We ran MACE-MPA-0 (machine-learned potential) on Co2PdPtMn8 (C2/m) and found that its minimum optical phonon frequency ω_min at the Γ point (imaginary modes negative) is 73.85 cm-1.
We ran vdW-DF-C09 on NbS₃ (Cmcm) and found that its theoretical band-gap energy is 0.00 eV. Experimentally, NbS3 (type II, P21/m) has a band gap of 0.38 eV (Peierls gap 2Δ of the charge-density-wave state).
When rock-salt InAs (Fm-3m) (at 4 GPa) is calculated with LAK, the cell volume per atom is 22.9 Å3/atom. Experimentally, InAs (F-43m) at ambient pressure has a volume of 27.79 Å³/atom (diffraction).
When Cs₂TlCrF₆ (Fm3̄m) is calculated with HSE06, the isotropic shear modulus μ (Hill approximation) is 13.33 GPa, the polycrystalline Young's modulus (Hill) is 35.54 GPa, the single-crystal elastic constant C11 is 63.39 GPa, the single-crystal elastic constant C12 is 21.38 GPa, the single-crystal elastic constant C44 is 9.76 GPa and the max. atomic spin moment m_s is 2.592 Bohr magnetons.